## CuAs3O8 (C2/m)
DFT-HSE06 results
remark: doubtful: it relaxed to a cell whose proportions differ from the given one's by over 8%
volume: 14.3 Å³ per atom

## CH4 (I-43m)
r2SCAN+D3(BJ) results
remark: doubtful: two programs disagree under rVV10
volume: 9.2 Å³ per atom

## PdInAu₂Sn₂ (R3m, rhombohedral)
MACE-MPA-0 (machine-learned potential) results
volume: 23.6 Å³ per atom

## IrPtGe (P6̄2m, hexagonal)
SevenNet-l3i5 (machine-learned potential) results
volume: 15.4 Å³ per atom

## NaAlS₂ (I4̄m2, tetragonal)
MACE-MPA-0 (machine-learned potential) results
volume: 20.6 Å³ per atom

## MgCdZnO₃ (P3̄m1, trigonal)
r2SCAN+rVV10 results
volume: 10.6 Å³ per atom

## manganese distannide (MnSn₂) (Pnnm, orthorhombic)
DFT-PBEsol results
remark: not the ground state
volume: 21.5 Å³ per atom
lab value: MnSn2 (I4/mcm): volume = 20.13 Å³/atom (diffraction)

## FePtRhGe (F4̄3m, cubic)
DFT-r2SCAN results
volume: 14.1 Å³ per atom